{"formula": "AgCuHgSnSe4", "sg": "#82", "xc": "r2SCAN+rVV10", "K_0 [GPa]": 57}
{"formula": "Pr2Pd21P6", "sg": "#225", "xc": "DFT (r2SCAN)", "elastic shear modulus [GPa]": 41, "Young's modulus [GPa]": 113}
{"formula": "K2Li2SnTe4", "sg": "Fmm2", "xc": "r2SCAN+rVV10", "E_form [eV/atom]": -0.94}
{"formula": "hexagonal La2O3", "sg": "#164", "xc": "r2SCANh", "theoretical electronic band gap [eV]": 5.04, "lab value": "band gap = 5.9 eV"}
{"formula": "CaSnSe2", "sg": "#166", "xc": "DFT (r2SCAN)", "magnetization M [μ_B/atom]": 0.00}
{"formula": "SrPd4Au8", "sg": "I4/mmm", "xc": "RPBE", "remark": "−1.84 eV on another face", "RPBE adsorption energy difference ΔE_O − ΔE_OOH [eV]": -2.08}
{"formula": "Fe2Co(001)", "sg": "#139", "xc": "DFT (r2SCAN)", "E_vac − E_F [eV]": 3.85}
{"formula": "AgZnInTe3", "sg": "Cm", "xc": "G0W0 with spin-orbit coupling", "theoretical electronic band gap [eV]": 0.96}
{"formula": "IrCu2(0001)", "sg": "#164", "case": "slab: large", "xc": "BEEF-vdW, on RPBE's structures", "E_ads(H) from BEEF-vdW [eV]": -0.29, "E_ads of CO (BEEF-vdW) [eV]": -1.74, "ΔE_H* − ΔE_CO* (BEEF-vdW) [eV]": 1.45}
{"formula": "Be2Ge2AsP3", "sg": "#5", "xc": "an optimally tuned hybrid (PBE-based)", "SR exact-exchange weight from optimal tuning [%]": 22.5, "mean-square spread of the Wannier orbital chosen for optimal tuning [Å²]": 2.84}
{"formula": "HfB2O5", "sg": "P21/c", "xc": "DFT (r2SCAN)", "K_0 [GPa]": 240, "lab value": "bulk modulus = 223 GPa (single crystal, synchrotron single-crystal X-ray diffraction in a diamond anvil cell)"}
{"formula": "Hf32C16O", "sg": "#166", "case": "spin-restricted", "xc": "DFT (r2SCAN)", "D_calc [g/cm^3]": 12.57, "cohesive energy (E_coh) [eV/atom]": 7.54, "DOS at E_F [per eV per atom]": 0.553}
{"formula": "Hg4CdSe5", "sg": "#119", "xc": "DFT-LDA", "K_0 [GPa]": 58}
{"formula": "MgZnO2", "sg": "#26", "xc": "hybrid DFT (HSE06)", "remark": "or more", "minimum vertical separation between the two lowest conduction bands near the CBM (HSE06) [eV]": 3}
{"formula": "Mg2HgCdTe4", "sg": "#121", "xc": "an optimally tuned hybrid with spin-orbit coupling", "theoretical electronic band gap [eV]": 2.09}
{"formula": "FeTi7F24", "sg": "#2", "xc": "r2SCAN+U", "D_calc [g/cm^3]": 3.14, "energy relative to the most stable decomposition products [meV per atom]": 4}